Computed values

LiBa4U3O12 in Im-3m was studied in r²SCAN+U shifted to the HSE06 gap, where its direct absorption onset at α = 10 μm⁻¹ equals 5.77 eV, its α<sub>direct</sub> at λ = 589 nm equals 0.00 per μm and its ideal solar cell efficiency for a 0.5 μm thick absorber with direct absorption only equals 0.0 %.
Tm<sub>2</sub>In in P6<sub>3</sub>/mmc, No. 194 was studied in r2SCAN, where its principal EFG component V<sub>zz</sub> at the In site equals 1.73 ×10²¹ V/m², its In quadrupolar asymmetry parameter η<sub>Q</sub> equals 0.00, its unsigned quadrupole coupling constant (QCC) of In equals 32.3 MHz and its In NQR frequency ν<sub>NQR</sub> (highest line) equals 5.39 MHz.
Within r2SCAN, ScMo<sub>2</sub>Al in P4mm, No. 99 is found to have a principal EFG component V<sub>zz</sub> at the Sc site of -0.87 ×10²¹ V/m², a Sc quadrupolar asymmetry parameter η<sub>Q</sub> of 0.00, an unsigned quadrupole coupling constant (QCC) of Sc of 4.63 MHz, a Sc NQR frequency ν<sub>NQR</sub> (highest line) of 0.991 MHz, a principal EFG component V<sub>zz</sub> at the Al site of -0.71 ×10²¹ V/m² and an Al quadrupolar asymmetry parameter η<sub>Q</sub> of 0.00.
Within r2SCAN, HgCd<sub>2</sub>F<sub>6</sub> in P4<sub>2</sub>/mnm, No. 136 is found to have a r2SCAN E<sub>g</sub> w/o SOC of 2.41 eV.
MnH2Br6 in C2/c, no. 15 was studied in r²SCAN+U+rVV10, where its NN H–Br separation equals 1.45 Å and its NN Mn–Br separation equals 2.39 Å.
Within r2SCAN, FeMo<sub>2</sub>Se<sub>4</sub> in P-1, No. 2 is found to have a bulk-to-shear modulus ratio of 1.57, a P-wave velocity V<sub>P</sub> of 3.82 km s⁻¹, a shear wave velocity of 2.24 km s⁻¹, an average elastic wave velocity v<sub>m</sub> of 2.49 km s⁻¹, a Debye temperature θ<sub>D</sub> of 269 K and a κ<sub>min</sub> of 0.61 W m⁻¹ K⁻¹.
SrAu<sub>2</sub>Sn<sub>2</sub> in P2<sub>1</sub>/m, No. 11 was studied in r2SCAN, where its Bader partial charge averaged over Sr sites equals 1.46 e, its Bader partial charge averaged over Au sites equals -1.03 e and its Bader partial charge averaged over Sn sites equals 0.30 e.
Y<sub>2</sub>VIr<sub>4</sub>Ge<sub>3</sub> in P-4m2, No. 115 was studied in r2SCAN, where its number of electrons in occupied 4d states per Y atom equals 2.0, its occupied Y 4d band center relative to the Fermi level equals -2.73 eV, its number of electrons in occupied 3d states per V atom equals 3.8, its occupied V 3d band center relative to the Fermi level equals -2.21 eV, its number of electrons in occupied 5d states per Ir atom equals 8.1 and its occupied Ir 5d band center relative to the Fermi level equals -3.20 eV.
Measurements on C4H14O8P2Zn (C2/c) find a volume of 9.91 Å³/atom (150 K, diffraction). Within r²SCAN+rVV10, C<sub>4</sub>H<sub>14</sub>O<sub>8</sub>P<sub>2</sub>Zn in C2/c, No. 15 is found to have a volume of 9 Å³ per atom.
Within r2SCAN, K<sub>2</sub>ZnNp<sub>3</sub>O<sub>12</sub> in C2/m, No. 12 is found to have a NN Np–O separation of 1.86 Å, a NN Zn–O separation of 2.03 Å and a NN K–O separation of 2.82 Å.
Mg<sub>8</sub>IrSn<sub>2</sub> in Immm, No. 71 was studied in r2SCAN, where its calculated electronic band gap equals 0.0 eV.
ScMn<sub>6</sub>As<sub>4</sub> in P-6m2, No. 187 was studied in r2SCAN, where its NN Mn–As separation equals 2.44 Å and its NN Sc–As separation equals 2.90 Å.
C<sub>7</sub>H<sub>11</sub>N<sub>3</sub>O<sub>2</sub>S in P-1, No. 2 was studied in r²SCAN+rVV10, where its rate of change of the band gap with pressure equals -98.5 meV/GPa, its calculated V(dE_g/dV) equals 1.44 eV, its calculated slope of the minimum direct gap vs. ln(V/V<sub>0</sub>) equals 1.29 eV and its hydrostatic bulk modulus equals 14.6 GPa.
Within r2SCAN, Sr<sub>3</sub>TiNb<sub>4</sub>O<sub>15</sub> in Pc, No. 7 is found to have a formation enthalpy of -3.2 eV/atom.
Within r²SCAN+U, Nd<sub>3</sub>Fe<sub>5</sub>O<sub>12</sub> garnet is found to have a local magnetic moment on O excluding 4f moments of 0.07 μB.
Within r²SCAN+rVV10, C<sub>14</sub>H<sub>12</sub>O<sub>4</sub> in P-1, No. 2 is found to have an energy spacing of the two uppermost valence bands of 0.00 eV.